Computed values

Formula  Space group  Method  R2SCAN gap without the coupling [eV]  expt.
Zn2GeBr6  C2/c  DFT-r2SCAN  3.04  -
RbUNbO6  Imma  DFT-r2SCAN  2.05  -
YIn2GaS6  C2/c  DFT-r2SCAN  2.14  -
Cs3CaMg2Cl9  P-3m1  DFT-r2SCAN  5.82  -
Hf2TeS6  C2/m  DFT-r2SCAN  1.37  -
Sr3ZnO4  Cmmm  DFT-r2SCAN  2.54  -
ReGaSi  P4/nmm  DFT-r2SCAN  0.33  -
Rb6Au2BrCl3  C2/m  DFT-r2SCAN  3.45  -
La2Ti3O9  P63/m  DFT-r2SCAN  4.37  -
RbSb2(C2O4)F5  P212121  DFT-r2SCAN  3.51  -
vacancy-ordered double perovskite cesium hexachlorotellurate  -  DFT-r2SCAN  2.78  optical gap 2.51 eV (powder, optical absorption edge)
Bi3OBr7  P3m1  DFT-r2SCAN  2.33  -
Ca2YW2O8(AsO4)  I41/a  DFT-r2SCAN  4.34  -
HfPtSi  F-43m  DFT-r2SCAN  1.45  -
Sr2TiSnO6  Fm-3m  DFT-r2SCAN  3.57  -
beta-germanium(IV) bromide  -  DFT-r2SCAN  3.38  -
Sr3GaHO4  I4/mcm  DFT-r2SCAN  4.96  -
SrCdTi2O6  C2/c  DFT-r2SCAN  3.70  -
BaCaF4  P4/mmm  DFT-r2SCAN  6.78  -
C15H14N2O6  P-1  DFT-r2SCAN  2.13  -
Hg2GeF8  C2/m  DFT-r2SCAN  2.18  -
BaTeO3  P21  DFT-r2SCAN  4.15  BaTeO3 (P21/m): optical gap 3.8 eV (from a Tauc plot for direct transitions, at an unstated temperature, by diffuse reflectance, on a powder)
Sr3MoN4  C2/c  DFT-r2SCAN  2.35  -
PbZr3O7  P21/m  DFT-r2SCAN  3.54  -